crystal & space group & system & expt. & theory & remark & result \\
\hline
Mo6C5 & P63/mmc & - & - & r2SCAN meta-GGA & - & shear elastic modulus 167 GPa; elastic modulus 429 GPa \\
barium digermanide & Pnma, #62 & - & - & DFT (PBEsol) & - & E$_{f}$ -0.6 eV atom⁻¹ \\
V3(PO4)2 & R-3m & - & - & HSE06 hybrid DFT & - & magnetic moment 0.0 Bohr magnetons per atom \\
Ta$_{3}$Cu$_{6}$La$_{3}$Ba$_{6}$O$_{25}$ & Cmmm, #65 & - & - & r2SCAN meta-GGA & - & computed E$_{gap}$ 0.0 eV \\
HfSc$_{2}$MgTe$_{6}$ & P-31c, #163 & - & - & r2SCAN+rVV10 & - & shear elastic modulus 26 GPa; elastic modulus 64 GPa \\
LiCuTa2S4 & P21/m & - & - & r2SCAN meta-GGA & - & E$_{f}$ -1.2 eV atom⁻¹ \\
ordered Ac$_{2}$Te$_{0.5}$Se$_{0.5}$S$_{2}$ & #51 & - & - & r2SCAN+rVV10 & - & magnetic moment 0.0 Bohr magnetons per atom \\
In$_{2}$Mo$_{6}$Ta$_{6}$Mg$_{4}$C$_{9}$ & C2/m, #12 & - & - & r2SCAN meta-GGA & - & shear elastic modulus 75 GPa; elastic modulus 195 GPa \\
Bi$_{2}$Cs$_{4}$O$_{5}$ & C2/m, #12 & (010) surface plane & - & r2SCAN+rVV10 & - & surface formation energy 0.4 J m-2 \\
Hf$_{4}$Al$_{2}$CsN$_{3}$ & P-3, #147 & - & - & r2SCAN+rVV10 & - & E$_{f}$ -1.2 eV atom⁻¹ \\
Ni$_{2}$CoSi$_{6}$ & Immm, #71 & - & - & r2SCAN meta-GGA & - & E$_{f}$ -0.4 eV atom⁻¹ \\
Co2PdPt & P4/mmm & - & - & r2SCAN meta-GGA & - & maximum on-site magnetic moment 2.23 μ_B; magnetization 1.09 T; absolute value of the spin polarization at E$_{F}$ 59 %; FM stabilisation energy against the most favourable competing order 69 meV per magnetic atom \\
GeSeS & Pmmn & - & - & the study of doping limits (r2SCAN+rVV10, against HSE06's band edges) & - & n-type doping limit below the conduction band minimum -0.33 eV \\
HfSc$_{2}$CaTe$_{6}$ & C2/m, #12 & - & - & HSE06 hybrid DFT & - & computed min. direct gap 1.88 eV \\
SnNi$_{4}$Zr$_{4}$Ge$_{3}$ & P-43m, #215 & (311) surface plane, without spin polarization & - & r2SCAN+rVV10 & may be polar & surface formation energy 2.5 J m-2 \\
Ni$_{2}$SiTe & R3m, #160 & - & - & r2SCAN meta-GGA & - & E$_{f}$ -0.3 eV atom⁻¹ \\
NbSn$_{2}$O$_{4}$ & P4$_{2}$/m, #84 & - & - & HSE06 hybrid DFT & - & computed E$_{gap}$ 1.7 eV \\
PtCd$_{23}$Se$_{24}$ & C2/m, #12 & (20-1) surface plane & - & r2SCAN meta-GGA & - & surface formation energy 0.4 J m-2 \\
ordered Sn$_{0.125}$Ge$_{0.5}$Si$_{0.375}$ & Amm2, #38 & - & - & r2SCAN+rVV10 & - & E$_{f}$ 0.1 eV atom⁻¹ \\
lutetium scandate & P6$_{3}$cm, #185 & (11-20) surface plane & - & r2SCAN meta-GGA & - & IP 5.8 eV \\
K$_{2}$SbAsF$_{10}$ & P1, #1 & - & - & r2SCAN+rVV10 & - & E$_{f}$ -2.7 eV atom⁻¹ \\
Mg$_{3}$BaGeN$_{4}$ & I4/m, #87 & - & - & an estimate of Ce³⁺'s light (r2SCAN+U ΔSCF and a learned potential's force constants, scaled to measurement) & - & est. Ce(III) 5d-to-4f transition energy in emission 2.02 eV \\
monoclinic Ga2S3 & Cc & - & band gap 3.05 eV (monoclinic, single crystal, 300 K, thermoreflectance) & HSEsol & - & computed E$_{gap}$ 3.0 eV \\
CuGa$_{2}$O$_{6}$As & C2/c, #15 & - & - & HSE06 hybrid DFT & - & E$_{f}$ -1.5 eV atom⁻¹ \\